Q: What does r²SCAN give for monoclinic Cd3AlGa2Bi3Te3 (space group Cm) (Cm site ordering, fraction of unlike pairs = 67%)?
A: The length of lattice vector a is 7.847 Å, the cell parameter along the b axis is 13.68 Å, the c is 7.959 Å, the crystal density is 6.225 g cm⁻³ and the mean nearest-neighbor separation is 2.739 Å.

Q: What does r²SCAN give for La3Cu2Ge4 (space group C2/m) (+2.4% uniaxial strain along [100])?
A: The length of lattice vector a is 11.63 Å, the cell parameter along the b axis is 4.223 Å, the c is 8.442 Å, the crystal density is 6.770 g cm⁻³, the mean nearest-neighbor separation is 2.657 Å and the distance from lanthanum to the closest atom in its first coordination shell is 3.208 Å.

Q: What does r²SCAN give for MgHg2Be2Te5 (space group R3m) (at 1 GPa)?
A: The length of lattice vector a is 4.333 Å, the c is 107.9 Å, the crystal density is 6.141 g cm⁻³, the mean nearest-neighbor separation is 2.590 Å, the distance from magnesium to the closest atom in its first coordination shell is 2.717 Å and the longest Mg bond length in the first coordination shell is 2.773 Å.

Q: What does r²SCAN give for hexagonal ordered Hf0.5Zr0.5N (space group P-6m2) (P-6m2 before relaxation)?
A: The length of lattice vector a is 3.160 Å, the c is 5.454 Å, the crystal density is 10.49 g cm⁻³, the mean nearest-neighbor separation is 2.269 Å and the minimum nearest-neighbour distance for Zr is 2.294 Å.

Q: What does r²SCAN give for tetragonal Li4UO5 (space group I4/m)?
A: The length of lattice vector a is 6.689 Å, the c is 4.440 Å, the crystal density is 5.780 g cm⁻³, the mean nearest-neighbor separation is 2.034 Å, the distance from uranium to the closest atom in its first coordination shell is 2.017 Å and the longest U bond length in the first coordination shell is 2.220 Å.
When it is measured, a = 6.736, c = 4.457 Å.

Q: What does GGA-PBEsol give for tetragonal TiIr (space group P4/mmm)?
A: The length of lattice vector a is 2.899 Å, the c is 3.473 Å, the crystal density is 13.66 g cm⁻³ and the mean nearest-neighbor separation is 2.687 Å.
When it is measured, a = 2.925, c = 3.446 Å (diffraction).

Q: What does r²SCAN give for cubic CaB6 (space group Pm-3m)?
A: The length of lattice vector a is 4.137 Å, the crystal density is 2.461 g cm⁻³ and the mean nearest-neighbor separation is 1.867 Å.
As measured, it has a = 4.152 Å (CaB6 type, 300 K, X-ray diffraction) and a density of 2.43 g/cm³ (288 K).

Q: What does GGA-PBEsol give for hexagonal BaCo2Si (space group P6_3/mmc) (biaxially strained by -2.4% in the (0001) plane)?
A: The length of lattice vector a is 3.930 Å, the crystal density is 6.307 g cm⁻³, the mean nearest-neighbor separation is 2.480 Å, the distance from cobalt to the closest atom in its first coordination shell is 2.285 Å and the longest Co bond length in the first coordination shell is 2.335 Å.

Q: What does r²SCAN give for SnGe2Si5 (space group Pmm2)?
A: The length of lattice vector a is 3.976 Å, the cell parameter along the b axis is 3.980 Å, the c is 11.30 Å, the crystal density is 3.755 g cm⁻³ and the mean nearest-neighbor separation is 2.418 Å.

Q: What does HSE06 give for tetragonal ordered Sr0.75Ca0.25ZrO3 (space group P-42m)?
A: The length of lattice vector a is 5.738 Å, the c is 8.312 Å, the crystal density is 5.216 g cm⁻³ and the mean nearest-neighbor separation is 2.180 Å.

Q: What does r²SCAN give for trigonal Cd5ZnSSe5 (space group P3m1)?
A: The length of lattice vector a is 4.244 Å, the c is 21.01 Å, the crystal density is 5.341 g cm⁻³ and the mean nearest-neighbor separation is 2.587 Å.

Q: What does GGA-PBEsol give for monoclinic Au7In2Ga2 (space group C2/m)?
A: The length of lattice vector a is 12.03 Å, the cell parameter along the b axis is 8.861 Å, the c is 4.220 Å, the crystal density is 13.61 g cm⁻³, the mean nearest-neighbor separation is 2.625 Å and the lattice parameter β (conventional cell) is 108.4 °.

Task: estimate the r²SCAN result for orthorhombic Fe2CoPt3 (space group Cmmm) (under 5 GPa pressure).
Answer: length of lattice vector a 3.805 Å, cell parameter along the b axis 11.46 Å, c 7.406 Å, crystal density 15.55 g cm⁻³, mean nearest-neighbor separation 2.644 Å and distance from platinum to the closest atom in its first coordination shell 2.632 Å

Task: estimate the HSE06+D3 result for trigonal ordered In0.875Ga0.125Te0.375Se0.625 (space group P3m1).
Answer: length of lattice vector a 4.104 Å, c 34.90 Å, crystal density 5.386 g cm⁻³, mean nearest-neighbor separation 2.693 Å, distance from gallium to the closest atom in its first coordination shell 2.574 Å and longest Ga bond length in the first coordination shell 2.632 Å

Q: What does GGA-PBEsol give for tetragonal UCuAs2 (space group P4/nmm)?
A: The length of lattice vector a is 3.905 Å, the c is 9.324 Å, the crystal density is 10.54 g cm⁻³ and the mean nearest-neighbor separation is 2.667 Å.
When it is measured, the density is 10.04 g/cm³ (tetragonal).

Q: What does r²SCAN+rVV10 give for orthorhombic ordered SnS0.75Se0.25 (space group Amm2) (under 1.5 GPa pressure)?
A: The length of lattice vector a is 8.150 Å, the cell parameter along the b axis is 4.083 Å, the c is 11.41 Å, the crystal density is 5.685 g cm⁻³, the mean nearest-neighbor separation is 2.605 Å and the distance from selenium to the closest atom in its first coordination shell is 2.697 Å.

Task: estimate the r²SCAN result for AgI3 (space group R-3m) (at 3 GPa).
Answer: length of lattice vector a 4.248 Å, c 27.11 Å, crystal density 5.747 g cm⁻³, mean nearest-neighbor separation 2.907 Å, distance from iodine to the closest atom in its first coordination shell 2.897 Å and longest I bond length in the first coordination shell 2.940 Å

Task: estimate the r²SCAN+D3(BJ) result for monoclinic C2H5Cl (space group P2_1/c) (under 1 GPa pressure).
Answer: length of lattice vector a 5.104 Å, cell parameter along the b axis 9.365 Å, c 7.416 Å, crystal density 1.440 g cm⁻³, mean nearest-neighbor separation 1.178 Å and distance from hydrogen to the closest atom in its first coordination shell 1.085 Å
As measured, C2H5Cl (P21/c) has a = 5.282, b = 9.815 Å (single crystal, 100 K, single-crystal X-ray diffraction, on the paper's own axes).

Q: What does GGA-PBEsol give for monoclinic CoPdB2 (space group P2_1/c) (uniaxial strain ∥ [010]: +2%)?
A: The length of lattice vector a is 6.157 Å, the cell parameter along the b axis is 4.126 Å, the c is 5.622 Å, the crystal density is 8.696 g cm⁻³, the mean nearest-neighbor separation is 1.969 Å and the distance from boron to the closest atom in its first coordination shell is 1.722 Å.

Task: estimate the r²SCAN+D3(BJ) result for NbPt2S4Se2 (space group C2/m) (at 3 GPa).
Answer: length of lattice vector a 17.99 Å, cell parameter along the b axis 3.541 Å, c 5.384 Å, crystal density 7.453 g cm⁻³, mean nearest-neighbor separation 2.421 Å and distance from platinum to the closest atom in its first coordination shell 2.364 Å

Q: What does r²SCAN give for orthorhombic TaRh5 (space group Cmmm) (biaxially strained by -0.5% in the (010) plane)?
A: The length of lattice vector a is 3.830 Å, the cell parameter along the b axis is 11.55 Å, the c is 3.843 Å, the crystal density is 13.58 g cm⁻³, the mean nearest-neighbor separation is 2.686 Å and the distance from rhodium to the closest atom in its first coordination shell is 2.682 Å.

Q: What does r²SCAN give for a sheet of Sb2S3 (+1.6% uniaxial strain along a shortest lattice vector)?
A: The length of lattice vector a is 3.867 Å, the cell parameter along the b axis is 11.25 Å, the mean nearest-neighbor separation is 2.492 Å, the vertical distance between the top and bottom atoms is 4.768 Å, the distance from sulfur to the closest atom in its first coordination shell is 2.423 Å and the longest S bond length in the first coordination shell is 2.663 Å.

Q: What does HSE06 give for tetragonal CuAuAl2S4 (space group I-4) (under 2 GPa pressure)?
A: The length of lattice vector a is 5.421 Å, the c is 10.47 Å, the crystal density is 4.781 g cm⁻³, the mean nearest-neighbor separation is 2.284 Å and the mean distance between the sulfur site and the 4 closest atoms is 2.324 Å.

Q: What does r²SCAN give for hexagonal UReB3 (space group P6_3/mmc) (biaxially strained by +2.4% in the (0001) plane)?
A: The length of lattice vector a is 5.183 Å, the c is 5.043 Å, the crystal density is 12.93 g cm⁻³, the mean nearest-neighbor separation is 2.048 Å, the distance from uranium to the closest atom in its first coordination shell is 2.636 Å and the longest U bond length in the first coordination shell is 2.717 Å.
In the lab, unstrained UReB3 (P63/mmc) shows a = 5.083, c = 5.095 Å (diffraction).